Simulation summary

With a calculation of Ce³⁺'s light (PBEsol ΔSCF and a learned potential's force constants), we obtain for GdScO3 (Pnma) a width of each of the two Ce³⁺ emission bands at 300 K of 323 meV.